| Compound | Space group | Functional | Mean atomic volume [Å³ per atom] | experiment |
|---|---|---|---|---|
| TiNb2Cu12 | I4/m, #87 | PBEsol | 12.5 | - |
| MgSn2O3 | Pmm2, #25 | HSE06+D3 | 17.4 | - |
| V4MoMn5 | P4/mmm, #123 | PET-OMat-S (machine-learned potential) | 12.1 | - |
| CrMnRu2 | C2/m, #12 | SevenNet-l3i5 (machine-learned potential) | 13.2 | - |
| BaAu2BiSb | P4/nmm, #129 | PBEsol | 27.1 | - |
| Ru2InPb3 | Fmmm, #69 | GAM | 25.2 | - |
| HfZrPtAu | P4mm, #99 | PBEsol | 18.6 | - |
| Bi2Te2Se | P2_1/m, #11 | PBEsol | 32.2 | - |
| InTe | I4/mcm, #140 | MACE-MPA-0 (machine-learned potential) | 33.9 | InTe (Fm-3m): volume 29.22 Å³/atom (diffraction) |
| Ti3FeIr2 | P4/mmm | PET-OMat-S (machine-learned potential) | 14.4 | - |
| Mn2AlSi | P4/mmm | r2SCAN+rVV10 | 11.6 | - |
| La2Si2O7 | C2/m, #12 | r²SCAN | 14.7 | La2Si2O7 (P-1): volume 13.17 Å³/atom (diffraction) |
| Hf2Co3Ge | P63/mmc | MACE-MPA-0 (machine-learned potential) | 14.1 | - |
| Cd2Zn3S3Se2 | Imm2, #44 | Stillinger-Weber (force field) | 22.9 | - |
| Ru2PtCuAl2 | Cmmm | MACE-MPA-0 (machine-learned potential) | 13.5 | - |
| AlGe2Sb | I-42d, #122 | PET-OMat-S (machine-learned potential) | 27.3 | - |
| CrPS3Te | C2/m, #12 | rVV10 | 23.6 | - |
| Fe6In2B | P-62m | PBEsol | 12.9 | - |
| HfZrPd4In2 | P-6m2, #187 | PBEsol | 18.1 | - |
| RbMo3Se3 | P6_3/m, #176 | PET-MAD-S 1.6 (machine-learned potential) | 25.0 | - |
| BiSbV2O8 | I-4, #82 | PET-MAD-S 1.6 (machine-learned potential) | 12.3 | - |
| Pt4SeS3O16 | Imm2, #44 | PBE0-1/3 | 11.5 | - |
| Cu3AgAl4O8 | R-3m, #166 | MACE-MPA-0 (machine-learned potential) | 10.6 | - |
| In2Al4AsPSb4 | Cm, #8 | PBEsol | 28.3 | - |
| NbVMoAl | Ama2, #40 | r²SCAN | 15.5 | - |
| YCo2AlC | Cmcm, #63 | r2SCAN+rVV10 | 13.5 | - |
| TiNbCo16 | C2/m, #12 | MACE-MPA-0 (machine-learned potential) | 11.5 | - |
| MoGeSi | P4/nmm, #129 | PBEsol | 14.8 | - |
| BeMg3S4 | I-42m, #121 | PET-OMat-S+D3(BJ) (machine-learned potential) | 19.9 | - |
| MgCdGe | F-43m, #216 | r²SCAN | 22.0 | - |
| Ca2Pb3As3O12Br | P6_3/m, #176 | PBEsol | 15.5 | - |
| MgCd2ZnTeS3 | Cm, #8 | PBEsol | 24.9 | - |